DFT results

RuAl [P4/mmm], neutral Ru vacancy, under -2.4% of biaxial strain in the (001) plane, 32-atom cell / PBEsol / DOS near EF (about ±0.4 eV) 0.702 states/eV per atom
NiAs-type SnCu [P63/mmc, No. 194] / PBEsol / a 4.115 angstrom / cell length c 4.991 angstrom / calculated density 8.270 g/cm3 / average nearest-neighbor distance ⟨dNN⟩ 2.590 angstrom / closest atom–atom distance 2.496 angstrom [measured: a = 4.198, c = 5.096 Å (NiAs type)]
InGaPAs [Cm, No. 8], (010) face, 10.2 Å thick film / PBEsol / VBM depth below vacuum 5.08 eV
YSc6N7 [R-3m, No. 166], point defect O_N (site 4 of 4), 14.3% O doping / r2SCAN / a 3.225 angstrom / cell length c 55.31 angstrom / average distance from the impurity site to the 6 nearest atoms 2.312 angstrom / relative change in volume per atom -0.410 %
BeZnSTe [R3m], (11-20) surface, 5.9 Å film / PBE / VBM depth below vacuum 5.48 eV
2H-tin disulfide / HSE06@PBE / calculated direct band gap 2.728 eV [measured: smallest direct gap 2.88 eV (optical measurement)]
Heusler MnRh2Ge / PBEsol / DOS near EF (about ±0.2 eV) 0.516 states/eV per atom / Fermi velocity averaged over the Fermi surface 3.825 10⁵ m/s / near-EF spin polarization 6.10 % / maximum site-projected spin moment 3.632 Bohr magnetons
MoGeSi [P21/m] / PBE / formation energy per atom -0.31 eV atom⁻¹